## HfZrTi2O8 in Cm, monoclinic, -2% uniaxial strain along [010]
DFT-PBEsol results
remark: without LO-TO splitting
highest zone-center phonon frequency: 852 cm-1

## RuCu in Pm-3m, on the lattice of NiCu
PET-OMat-S (machine-learned potential) results
remark: without LO-TO splitting
highest zone-center phonon frequency: 329 cm-1

## willemite-II trisilicon tetranitride, +3% biaxial strain in the (001) plane
DFT-PBE results
remark: without LO-TO splitting
highest zone-center phonon frequency: 874 cm-1
experimental value: unstrained Si3N4 (beta, P63/m): highest zone-centre phonon = 1045 cm⁻¹ (ceramic, 300 K, micro-Raman)

## SnMoS4 in P-6m2, +4.5% uniaxial strain along [0001]
PET-OMat-S+D3(BJ) (machine-learned potential) results
remark: without LO-TO splitting
highest zone-center phonon frequency: 416 cm-1

## MgCo4O5 in I-4, tetragonal
rigid-ion Morse (force field) results
remark: without LO-TO splitting
highest zone-center phonon frequency: 554 cm-1

## ScAlP2 in P3m1, trigonal
DFT (LDA) results
remark: without LO-TO splitting
highest zone-center phonon frequency: 394 cm-1

## GaAlSb2 in P-4m2, tetragonal, at 4 GPa
PBEsol+D3(BJ) results
remark: without LO-TO splitting
highest zone-center phonon frequency: 364 cm-1

## MgTiO3 (magnesium titanium trioxide) in C2/c, monoclinic
MACE-MPA-0 (machine-learned potential) results
remark: without LO-TO splitting
highest zone-center phonon frequency: 851 cm-1
experimental value: MgTiO3 (R-3): highest zone-centre phonon = 714 cm⁻¹ (powder, 293 K, Raman spectroscopy)